Simulation summary

1. mercury difluoride (space group Pnma): PBEsol+D3(BJ) cell volume per atom 12.7 Å³ per atom; vs experimental value: HgF2 (Fm-3m): volume 14.17 Å³/atom (diffraction)
2. carbon (space group R3̄m), +1.2% uniaxial strain along [0001]: vdW-DF-C09 strain energy per atom 0.285 meV/atom, longitudinal stress in uniaxial tension (+) or compression (−) 0.788 GPa
3. alpha-AuO₂F₆, at 4 GPa: r²SCAN+D3(BJ) magnetic moment per atom 0.11 μB per atom
4. K₂Li₂ZrSe₄ (potassium lithium zirconium selenide) (space group C2/m): r²SCAN+D3(BJ)-ATM (remark: doubtful) directionally averaged hole effective mass (harmonic mean) 0.608 m_0
5. ScRhPt2 (space group P4/mmm), -1% uniaxial strain along [100]: r2SCAN meta-GGA (remark: without LO-TO splitting) maximum zone-center phonon frequency (no LO-TO splitting) 240 cm-1
6. CuAlGe (copper aluminum germanide) (space group F4̄3m): DFT (PBEsol) stiffness matrix element C44 16.85 GPa, Poisson's ratio ν_H in the Hill approximation 0.441, aggregate compressional wave velocity V_P 4.429 km/s, transverse elastic wave velocity in the polycrystal 1.444 km/s, θ_D from the mean sound velocity 192.1 K
7. AgHg₂AlSe₄ (silver mercury aluminum selenide) (space group I4̄2m): PET-OMAD-S (machine-learned potential) enthalpy of formation -0.38 eV per atom
8. Mo5CuAl2 (space group P-4m2): EAM (force field) cell volume per atom 16.3 Å³ per atom
9. Pd-Co-Au compound Pd₂CoAu (space group P4/mmm): DFT (PBEsol) cell volume per atom 14.2 Å³ per atom
10. CdBr₃ (cadmium bromide) (space group C2): HSE06 hybrid DFT cell volume per atom 41.8 Å³ per atom
11. Nb-Zn-Mg compound NbZn₂Mg (space group P4/mmm), on the lattice of NbZn2Al: optB86b-vdW calculated VBM–CBM gap 0.00 eV
12. ScTiSnN (scandium titanium tin nitride) (space group P6̄m2): DFT (PBEsol) (remark: without LO-TO splitting) maximum zone-center phonon frequency (no LO-TO splitting) 535 cm-1
13. WC-type MoN (space group P-6m2), +2.4% shear strain between [11-20] and [0001]: PET-OMat-S (machine-learned potential) strain energy per atom 2.005 meV/atom, shear component of the stress tensor 2.581 GPa
14. Ti-Ru-Cu compound TiRuCu₂ (space group P4/mmm): HSE06 hybrid DFT stiffness matrix element C33 261.4 GPa, stiffness matrix element C44 110.3 GPa, Poisson's ratio ν_H in the Hill approximation 0.314, aggregate compressional wave velocity V_P 5.754 km/s, transverse elastic wave velocity in the polycrystal 2.999 km/s, θ_D from the mean sound velocity 425.2 K
15. FrAlO2 (space group Fd-3m): HSE06 hybrid DFT (remark: without LO-TO splitting) maximum zone-center phonon frequency (no LO-TO splitting) 873 cm-1
16. NbMoSi2C4 (space group P3m1), at 4 GPa: optB88-vdW calculated VBM–CBM gap 0.00 eV